{"formula": "rhombohedral Li3K3PAs", "sg": "R3m", "case": "(0001)-plane biaxial strain: +1.6%", "xc": "GGA-PBEsol", "volume [Å³/atom]": 27.4}
{"formula": "MgCu2-type Al2Lu", "observed": "Debye temperature = 384 K (calorimetric, low-temperature heat capacity)", "xc": "SevenNet-l3i5 (machine-learned potential)", "polycrystalline longitudinal elastic wave velocity vl [km s⁻¹]": 4.520, "transverse acoustic velocity vT in polycrystalline form [km s⁻¹]": 2.390, "θD^el [K]": 295.9}
{"formula": "tetragonal SrLi4Se2I2", "sg": "P4/mmm", "case": "+2% [110] uniaxial strain", "xc": "RPBE", "computed energy gap [eV]": 2.49}
{"formula": "monoclinic GeSi5N8", "sg": "Pm", "case": "uniaxial [100] strain of +1.6%, laterally clamped", "xc": "GGA-PBE", "remark": "doubtful", "strain energy Es [meV/atom]": 3.032}
{"formula": "trigonal ZnBe5Hg3Cd3S12", "sg": "P31m", "xc": "HSE06@PBE", "computed energy gap [eV]": 1.78}
{"formula": "tetragonal Hf2SrPbO6", "sg": "P4mm", "xc": "GGA-PBE", "volume [Å³/atom]": 14.3}
{"formula": "orthorhombic Sn2LiC4", "sg": "Amm2", "xc": "r2SCAN+rVV10", "DOS near EF (about ±0.2 eV) [states/eV per atom]": 0.242}
{"formula": "orthorhombic Al4GaSb5", "sg": "Imm2", "case": "+2% [010] uniaxial strain", "observed": "Al0.8Ga0.2Sb (alloy, F-43m): band gap = 1.49 eV (300 K, cast ingot, p-type 8.6e17 to 2.8e18 cm-3, optical)", "xc": "r2SCAN+rVV10", "computed lowest direct band-gap energy E_dir [eV]": 1.322}
{"formula": "hexagonal ZrSiC2", "sg": "P63mc", "case": "(0001)-plane biaxial strain: +0.75%", "xc": "GLLB-SC", "orientationally averaged effective hole mass (harmonic average) [m_e]": 0.905}
{"formula": "trigonal WHfB", "sg": "P3m1", "xc": "WC", "formation energy from the elements [eV per atom]": -0.23}
{"formula": "tetragonal HgAg2O2", "sg": "I4/mmm", "xc": "MACE-MPA-0 (machine-learned potential)", "formation energy from the elements [eV per atom]": -0.19}
{"formula": "orthorhombic Ge2SnSe2Te", "sg": "Imm2", "xc": "GGA-PBEsol", "mass density [g/cm³]": 6.118, "mean nearest-neighbour distance [Å]": 2.768, "lattice constant a [Å]": 4.083, "lattice constant b [Å]": 5.824, "cell length c [Å]": 12.54, "mean bond length between the Ge site and its 6 nearest neighbours [Å]": 2.892}
{"formula": "1T-HfSe2", "sg": "P-3m1", "case": "+1.5% shear strain between [11-20] and [0001]", "xc": "optB88-vdW", "remark": "without LO-TO splitting", "top zone-centre optical mode [1/cm]": 219}
{"formula": "trigonal Pd3P2S8 (palladium thiophosphate)", "sg": "P-3m1", "case": "-1.5% [1-100] uniaxial strain", "xc": "PBE+D3(BJ)", "average lateral strain [%]": 0.441}
{"formula": "VSnSe4", "case": "sheet, +2% uniaxial strain along a shortest lattice vector, other dimensions held", "xc": "LDA", "net magnetic moment μ [μ_B/atom]": 0.00}
{"formula": "zinc blende indium monoarsenide", "case": "-4.5% biaxial (001) strain at constant perpendicular cell length", "xc": "GFN1-xTB (tight binding)", "strain energy Es [meV/atom]": 44.62, "mean in-plane normal stress in the tension-positive convention [GPa]": -6.293}
{"formula": "tetragonal PdRh", "sg": "P4/mmm", "case": "-1.2% [110] uniaxial strain", "xc": "SCAN", "volume [Å³/atom]": 14.1}
{"formula": "tetragonal MoHfO5", "sg": "I4mm", "xc": "GGA-PBEsol", "mass density [g/cm³]": 4.432, "mean nearest-neighbour distance [Å]": 1.855, "lattice constant a [Å]": 5.255, "cell length c [Å]": 9.619, "mean bond length between the Hf site and its 5 nearest neighbours [Å]": 2.000}
{"formula": "rhombohedral GeCr2SiTe6", "sg": "R3", "xc": "rVV10", "lowest Γ-point phonon frequency excluding acoustic modes (imaginary reported as negative) [1/cm]": 73.04}
{"formula": "tetragonal WRuO5", "sg": "I4mm", "case": "[100], [001] shear strain component = +0.75%", "xc": "PET-OMat-S (machine-learned potential)", "strain energy Es [meV/atom]": 0.080, "shearing stress [GPa]": 0.156}
{"formula": "orthorhombic AlGa2InSb4", "sg": "Pmm2", "xc": "mBJ", "computed energy gap [eV]": 0.84}
{"formula": "CaF2-type cobalt disilicide", "case": "-2.25% biaxial (110) strain at constant perpendicular cell length", "xc": "GGA-PBE", "computed energy gap [eV]": 0.00}
{"formula": "LiH", "sg": "Fm-3m", "observed": "static permittivity = 12.9 (298 K, 7Li isotope)", "xc": "GGA-PBE", "low-frequency dielectric constant": 14.9}
{"formula": "orthorhombic NbTi2N3", "sg": "Pmmn", "xc": "LDA", "DOS near EF (about ±0.4 eV) [states/eV per atom]": 0.441}
{"formula": "rhombohedral ZrAl2SrO6", "sg": "R32", "case": "at 8 GPa", "xc": "HSE06@PBE", "computed energy gap [eV]": 5.58}
{"formula": "SrLaFe2O6", "sg": "R32", "xc": "GGA-PBEsol", "computed energy gap [eV]": 0.00}
{"formula": "CuAu-I-type Ga2AsSb", "xc": "GGA-PBEsol", "remark": "doubtful", "C44 [GPa]": 42.34, "ν_VRH": 0.270, "Vickers hardness HV from an empirical formula [GPa]": 4.849, "polycrystalline longitudinal elastic wave velocity vl [km s⁻¹]": 4.324, "transverse acoustic velocity vT in polycrystalline form [km s⁻¹]": 2.426, "θD^el [K]": 272.8}
{"formula": "hexagonal CoAl (cobalt monoaluminide)", "sg": "P-6m2", "xc": "r2SCAN+rVV10", "DOS near EF (about ±0.2 eV) [states/eV per atom]": 0.483, "mean Fermi velocity ⟨vF⟩ [10⁵ m/s]": 5.315, "spin polarisation near the Fermi level [%]": -40.95, "maximum atom-resolved spin moment [μ_B]": 1.022}
{"formula": "α-gallium mononitride", "case": "+2% biaxial (0001) strain at constant perpendicular cell length", "xc": "PET-OMat-S (machine-learned potential)", "strain energy Es [meV/atom]": 12.44, "mean in-plane normal stress in the tension-positive convention [GPa]": 7.948}
{"formula": "orthorhombic Fe2GdSrO5", "sg": "Pmc21", "xc": "PBE+U", "net magnetic moment μ [μ_B/atom]": 0.67}
{"formula": "GaAlAsP", "sg": "Cm", "case": "+1.5% uniaxial strain along [100]", "xc": "r²SCAN", "longest Ga bond length in the first coordination shell [Å]": 2.459, "average lateral strain [%]": -0.341}
{"formula": "CCr2", "sg": "P-3m1", "xc": "GGA-PBE", "lowest Γ-point phonon frequency excluding acoustic modes (imaginary reported as negative) [1/cm]": 256.0}